Simulation summary

Crystal  Space group  Theory  Average volume per atom [A^3/atom]  experiment
Ag1 Bi1 Ti4  Cmmm, No. 65  DFT (r2SCAN)  18.5  -
LiSr2Ge3  Fmmm  DFT (r2SCAN)  25.0  -
C8H8N8S2Zn  P-1  r²SCAN+rVV10  11.7  -
Ca2 Cu1 O6 Te1  P2$_1$/c, No. 14  DFT (r2SCAN)  11.8  -
Hf1 Sc3 Zn8  P3m1, No. 156  DFT (r2SCAN)  16.4  -
Cu1 F5 Zn1  C2/c, No. 15  DFT (r2SCAN)  11.7  -
BaMgPdSn2  P4/nmm  DFT (r2SCAN)  26.7  -
O4 Sb1 Y1  P2$_1$/c, No. 14  DFT (r2SCAN)  12.5  -
C$_7$H$_9$LiO$_9$S  P-1, No. 2  r²SCAN+rVV10  9.4  -
MgAg2Ga2  R-3m  DFT (r2SCAN)  17.7  -
Mn3 O8 Pa1  C2/m, No. 12  r²SCAN+U  11.9  -
Pa2SbN2  I4/mmm  DFT (r2SCAN)  19.0  -
Ca4Mg3Cu  P4/mmm  DFT (r2SCAN)  28.8  -
Br6 In1 Tl2 Y1  R3, No. 146  r²SCAN+rVV10  35.4  -
TiNbB4  Immm  DFT (r2SCAN)  8.9  -
Ba5 Br6 Ge1 O4  C2/c, No. 15  r²SCAN+rVV10  27.2  -
Cu1 O8 Sm1 W2  P-1, No. 2  DFT (r2SCAN)  13.0  volume 12.82 Å³/atom (diffraction)
O6 Rb2 Se2 Zn1  R-3m, No. 166  DFT (r2SCAN)  15.9  -
Ba1 Cu1 Mn1 S3  Cmcm, No. 63  DFT (r2SCAN)  20.6  -
Ir1 Ni1 Pd1 Rh1  P4mm, No. 99  DFT (r2SCAN)  13.4  -
SrPt2Bi2  P21/m  r²SCAN+rVV10  25.2  -
Ta5Se8  C2/m  DFT (r2SCAN)  21.3  -
F6 Fe1 Hf1  P-1, No. 2  r²SCAN+U  15.2  -
Ca1 Cu1 La1 Zn1  F-43m, No. 216  DFT (r2SCAN)  24.2  -
Cs1 F5 Tl2 Zn1  I4/mcm, No. 140  DFT (r2SCAN)  19.6  -
Np1 Rb3 S6 Sr2  C2/m, No. 12  r²SCAN+rVV10  29.3  -
Cu1 Ni6 Pt12  R-3, No. 148  DFT (r2SCAN)  13.9  -
Nb1 O6 Ta1 Zn1  P2$_1$2$_1$2, No. 18  DFT (r2SCAN)  11.4  -
Tl3NpPu2Te6  C2/m  r²SCAN+rVV10  35.6  -
Br3 Cl1 S1  Pmn2$_1$, No. 31  r²SCAN+rVV10  31.7  -
Ca1 Ge2 Mg1 Rh2  P4mm, No. 99  DFT (r2SCAN)  18.8  -
In4 Mg2 Sc1  Cmmm, No. 65  DFT (r2SCAN)  24.4  -